DFT results

tetragonal WGeSi (#107)
functional: PET-OMat-S (machine-learned potential)
Voigt–Reuss–Hill shear modulus: 138.2 GPa
VRH Young's modulus: 333.1 GPa
c11: 325.8 GPa
c12: 136.8 GPa
c13: 91.95 GPa
c33: 403.9 GPa

MnPTe3 (C2/m)
functional: SCAN
magnetic moment per atom: 0.0 μB/atom

orthorhombic W2MoO9 (#65), +1.5% isotropic strain within the (001) plane
functional: GGA-PBE
cell volume per atom: 16 Å³/atom

monoclinic AuSn2Sb2 (#15)
functional: GGA-PBE
E_form: 0.0 eV/atom

orthorhombic W2MoSi6 (#21), ε_[100] = +0.8%, uniaxial
functional: PET-OMAD-S (machine-learned potential)
strain-induced change in total energy: 0.894 meV per atom
axial stress under uniaxial loading (tensile positive): 2.687 GPa

tetragonal Pb2SnTiO6 (#99), -4.5% (001) biaxial strain, out-of-plane dimension fixed
functional: rSCAN
calculated Eg^dir: 2.619 eV

tetragonal MgZnO2 (#115), +0.5% isotropic strain within the (001) plane
functional: GGA-PBEsol
calculated bandgap energy: 1.8 eV
observed: MgZnO2 (alloy, P63mc): band gap = 4.5 eV (film)

MnFe3 (C2/m), +1% biaxial strain in the (001) plane
functional: MEAM (force field)
cell volume per atom: 12 Å³/atom

tetragonal ScInN2 (#123), ε_[100] = -1.5%, uniaxial
functional: GGA-PBEsol
strain-induced change in total energy: 2.935 meV per atom
axial stress under uniaxial loading (tensile positive): -5.146 GPa

rhombohedral Pb3P2O8
functional: GLLB-SC
calculated bandgap energy: 5.8 eV

Sb2Te3, isolated sheet, uniaxial strain εyy = +4%, y in-plane and ⊥ shortest lattice vector
functional: r2SCAN+D4
me*: 0.11 m0

tetragonal GeBiSbS4 (#119)
functional: SevenNet-l3i5 (machine-learned potential)
cell volume per atom: 24 Å³/atom